crystal; symmetry; case; theory; volume [A^3/atom]; lab value
tetragonal NiCoHfSi2; I-4m2; [110] axis strained uniaxially by -0.5%; PBEsol; 13.1; -
rhombohedral TiHf3N4; R-3m; -; PET-MAD-S 1.6 (machine-learned potential); 11.1; -
monoclinic AlGa3N2P2; Cm; [010] axis strained uniaxially by -0.8%; r2SCAN; 15.2; -
trigonal Zn2SSe; P3m1; +1.5% (0001) biaxial strain; PET-MAD-S 1.6 (machine-learned potential); 21.6; -
tetragonal ZrHfO4; P-4m2; +1.5% (001) biaxial strain; SevenNet-0 (machine-learned potential); 11.8; -
anatase TiO2; -; +1.5% (001) biaxial strain; r2SCAN; 11.5; unstrained TiO2 (I41/amd): volume = 11.35 Å³/atom (298 K, diffraction)
rutile SnO2; P4_2/mnm; +1% (001) biaxial strain; rigid-ion Morse (force field); 12.1; unstrained SnO2 (P42/mnm): volume = 11.92 Å³/atom (diffraction)
orthorhombic SnGeSi2O8; Pmmm; [010] axis strained uniaxially by +1.5%; rigid-ion Morse (force field); 9.5; -
orthorhombic Sn3Ba2; Immm; -; PBEsol; 34.6; -
tetragonal AgTi2; I4/mmm; -1% (001) biaxial strain; r2SCAN; 17.0; -
CsCl-type AlRu; -; -; PBE; 13.6; volume = 13.39 Å³/atom (diffraction)
rhombohedral SnSb2Te4; R-3m; -; rev-vdW-DF2; 32.6; volume = 31.94 Å³/atom (diffraction)